| Compound | Space group | System | experiment | Method | Remark | Result |
|---|---|---|---|---|---|---|
| Na2TlInF6 | R3, #146 | under +1.5% shear between [0001] and [11-20] | - | r²SCAN+D4 | - | average electronic part of the relative permittivity 2.358; zero-frequency electronic refractive index (directional average) 1.536 |
| ordered Ba0.75Ca0.25S | P4/mmm, #123 | - | - | r²SCAN+D3(BJ) | - | average electronic part of the relative permittivity 4.435; zero-frequency electronic refractive index (directional average) 2.106; birefringence (n_e − n_o) 0.002 |
| Ag2Al2STeSe2 | C2 | - | - | DFT (PBEsol) | doubtful | average electronic part of the relative permittivity 7.574; zero-frequency electronic refractive index (directional average) 2.752 |
| Sr6As3I2Cl | C2/m, #12 | - | - | r2SCAN meta-GGA | - | average electronic part of the relative permittivity 5.163; zero-frequency electronic refractive index (directional average) 2.272 |
| InAl3P2As2 | R3m, #160 | at a pressure of 4 GPa | - | SOGGA | - | average electronic part of the relative permittivity 9.488; zero-frequency electronic refractive index (directional average) 3.080; birefringence (n_e − n_o) 0.025 |
| Au2TiF6 | P-31m, #162 | - | - | DFT (PBEsol) | doubtful | average electronic part of the relative permittivity 5.589; zero-frequency electronic refractive index (directional average) 2.364 |
| Cd5ZnSSe5 | R3, #146 | - | - | DFT (PBEsol) | doubtful | average electronic part of the relative permittivity 7.467; zero-frequency electronic refractive index (directional average) 2.733 |
| ordered In0.4Al0.6N | R3m, #160 | -1% biaxial strain parallel to (0001) | - | DFT (PBEsol) | doubtful | average electronic part of the relative permittivity 6.014; zero-frequency electronic refractive index (directional average) 2.452 |
| CsRbMgSe2 | I-4m2, #119 | - | - | DFT (PBEsol) | doubtful | average electronic part of the relative permittivity 4.762; zero-frequency electronic refractive index (directional average) 2.182 |
| ordered Zn0.5Cd0.5P2 | Pc, #7 | under +3% shear between [010] and [001] | - | r²SCAN+D4 | - | average electronic part of the relative permittivity 8.968; zero-frequency electronic refractive index (directional average) 2.995 |
| Ag2Al2Se3Te | C2, #5 | - | - | AK13 | - | average electronic part of the relative permittivity 5.639; zero-frequency electronic refractive index (directional average) 2.375 |
| Na3Ag2AuF6 | C2/m, #12 | -1.6% biaxial strain parallel to (001) | - | r²SCAN+D3(BJ)-ATM | - | average electronic part of the relative permittivity 3.297; zero-frequency electronic refractive index (directional average) 1.816 |
| ordered BaSe0.5S2.5 | C2, #5 | - | - | r²SCAN+D3(BJ) | doubtful | average electronic part of the relative permittivity 4.781; zero-frequency electronic refractive index (directional average) 2.187 |
| MgHg2Te3 | Cmc21, #36 | - | - | r²SCAN+D4 | doubtful | average electronic part of the relative permittivity 8.800; zero-frequency electronic refractive index (directional average) 2.967 |
| Sr3As2 | P-3m1, #164 | lattice parameters set to Ca3As2 values | - | DFT (PBEsol) | doubtful | average electronic part of the relative permittivity 9.192; zero-frequency electronic refractive index (directional average) 3.032 |
| LaSeO3F | P-1, #2 | - | - | r2SCAN meta-GGA | - | average electronic part of the relative permittivity 2.782; zero-frequency electronic refractive index (directional average) 1.668 |
| Zn3Se2Te | Imm2, #44 | -1.5% biaxial strain parallel to (001) | - | DFT (PBEsol) | doubtful | average electronic part of the relative permittivity 8.068; zero-frequency electronic refractive index (directional average) 2.840 |
| ordered Cd0.5Zn0.5S | P3m1, #156 | +2% biaxial strain parallel to (0001), zero out-of-plane strain | - | DFT (PBEsol) | doubtful | average electronic part of the relative permittivity 6.247; zero-frequency electronic refractive index (directional average) 2.499 |
| low-cristobalite AlPO4 | - | - | AlPO4 (P3221): electronic permittivity = 2.32 (in the basal plane, optical value quoted from Weber's handbook); AlPO4 (berlinite, P3121): refractive index = 1.524 (at 589 nm) | r²SCAN+D3(BJ)-ATM | - | average electronic part of the relative permittivity 2.203; zero-frequency electronic refractive index (directional average) 1.484 |
| KVCl6 | R-3 | - | - | DFT (PBEsol) | doubtful | average electronic part of the relative permittivity 6.135; zero-frequency electronic refractive index (directional average) 2.477 |
| Na2HgSe2 | I4/mmm, #139 | +0.8% biaxial strain parallel to (001) | - | DFT (PBEsol) | - | average electronic part of the relative permittivity 4.602; zero-frequency electronic refractive index (directional average) 2.145; lowest optical phonon frequency at Γ (imaginary shown as negative) -25.69 1/cm |
| NaLiH2Se2 | P1, #1 | - | - | r2SCAN meta-GGA | - | average electronic part of the relative permittivity 3.032; zero-frequency electronic refractive index (directional average) 1.741 |
| SrMg2SbBi | P3m1, #156 | - | - | DFT (PBEsol) | doubtful | average electronic part of the relative permittivity 11.36; average lattice thermal conductivity at 300 K 3.990 W/m-K; 300 K lattice thermal conductivity (LTC) transverse to the c axis 4.190 W/m-K; c-axis κ_lat at 300 K 3.590 W/m-K; average κ_L at 300 K (isotopically pure) 4.029 W/m-K; zero-frequency electronic refractive index (directional average) 3.371 |
| RbLiZrF6 | P312, #149 | lattice parameters set to CsLiZrF6 values | - | DFT-LDA | - | average electronic part of the relative permittivity 1.954; zero-frequency electronic refractive index (directional average) 1.398; birefringence (n_e − n_o) -0.021 |